- sodium tantalum iodide NaTaI6 (C2/m, #12): HSE06+D3 mean atomic volume 40.8 Å³/atom
- Au2GeO3 (Imm2, #44): DFT-HSE06 mean atomic volume 15.5 Å³/atom
- AgCuF2Pb2S2 (P-4m2, #115): PET-MAD-S 1.6 (machine-learned potential) mean atomic volume 18.2 Å³/atom
- Pt-Co-Cu-Al compound Pt4CoCuAl6 (I4/mmm, #139): DFT-r2SCAN mean atomic volume 13.6 Å³/atom
- Fe-Tl compound FeTl2 (I41/amd, #141): DFT-PBEsol mean atomic volume 22.7 Å³/atom
- Zr-Pd-Pt compound Zr10PdPt (C2/m, #12): DFT-PBEsol mean atomic volume 20.5 Å³/atom
- Zr2CoRh (Cmmm): DFT-r2SCAN mean atomic volume 16.7 Å³/atom
- α-B2O3, initial structure: P3121: DFT-r2SCAN mean atomic volume 9.1 Å³/atom; vs measured: volume = 9.05 Å³/atom (diffraction)